Calculated properties

| Compound | Symmetry | System | Method | Remark | Maximum zone-center phonon frequency (no LO-TO splitting) [cm⁻¹] | lab value |
|---|---|---|---|---|---|---|
| OsPt5 | Cmmm | - | hybrid DFT (HSE06) | without LO-TO splitting | 194 | - |
| TiNbMoZn | P4mm, #99 | - | hybrid DFT (HSE06) | without LO-TO splitting | 278 | - |
| B7NSb6 | R3 | - | DFT (PBEsol) | without LO-TO splitting | 773 | - |
| MgSiO₃ post-perovskite | Cmcm, #63 | under +1.12% shear between [010] and [100] | rigid-ion Morse (force field) | without LO-TO splitting | 935 | unstrained MgSiO3 (R-3): highest zone-centre phonon 802 cm⁻¹ (powder, 293 K, Raman spectroscopy) |
| PbC2O4 | C2/c | on the lattice of SnC2O4 | r2SCAN+rVV10 | without LO-TO splitting | 1618 | - |
| Sn4GeTe5 | I4 | +2.25% shear strain between [100] and [001] | DFT (r2SCAN) | doubtful: the cells may differ in a second way, such as a distortion that only some of them made, so their differences needn't come from the stated change; without LO-TO splitting | 138 | - |
| MoVAl₆ | P4/mmm, #123 | - | PET-MAD-S 1.6 (machine-learned potential) | without LO-TO splitting | 411 | - |
| Zn2SSe | I-42d | +1% biaxial strain in the (110) plane | DFT (r2SCAN) | without LO-TO splitting | 306 | - |
| Li2TlBiBr6 | R-3 | - | hybrid DFT (HSE06) | without LO-TO splitting | 234 | - |
| Ta₂WSiC₄ | P3m1, #156 | ε_biax = +0.8% in the (0001) plane | DFT (PBEsol) | without LO-TO splitting | 717 | - |
| KLi₂SeCl | I4mm, #107 | - | DFT (PBEsol) | without LO-TO splitting | 415 | - |
| BaCdLa₂O₅ | Immm, #71 | at the lattice parameters of BaMgLa₂O₅ | r2SCAN+D3(BJ)-ATM | without LO-TO splitting | 954 | - |
| Mg5Y | Cmmm | +1.2% shear strain between [001] and [100] | HSE12s | without LO-TO splitting | 237 | - |
| Cd4HgSe5 | I-4m2 | - | Stillinger-Weber (force field) | without LO-TO splitting | 257 | - |
| ZrNbW2Ge2 | P4mm | - | PET-OMAD-S (machine-learned potential) | without LO-TO splitting | 261 | - |
| LiZrCu4 | F-43m | - | DFT (r2SCAN) | without LO-TO splitting | 356 | - |
| InAlS3 | R3c | -4.5% uniaxial strain along [0001] | DFT (r2SCAN) | without LO-TO splitting | 387 | - |
| HgTl₂PbBr₄ | C2/m, #12 | - | DFT (PBEsol) | without LO-TO splitting | 128 | - |
| rock-salt ZrN | Fm-3m | -1.6% biaxial strain in the (111) plane | DFT (PBEsol) | without LO-TO splitting | 518 | - |
| La₂S₂BrI | Pmm2, #25 | - | HSE06+D3 | without LO-TO splitting | 271 | - |
| YPd2ZnGa2 | P-3m1 | - | PET-OMat-S (machine-learned potential) | without LO-TO splitting | 200 | - |
| RuAuZnSn | F4̄3m, #216 | - | HSEsol | doubtful: differences from other cells or methods may come from unequal k-meshes, smearings or other settings; without LO-TO splitting | 170 | - |
| AlB2-type VB₂ | P6/mmm, #191 | under +3% shear between [0001] and [11̄00] | PET-MAD-S 1.6 (machine-learned potential) | without LO-TO splitting | 901 | - |
| Mg2PtPd | I4/mmm | - | DFT (PBEsol) | without LO-TO splitting | 330 | - |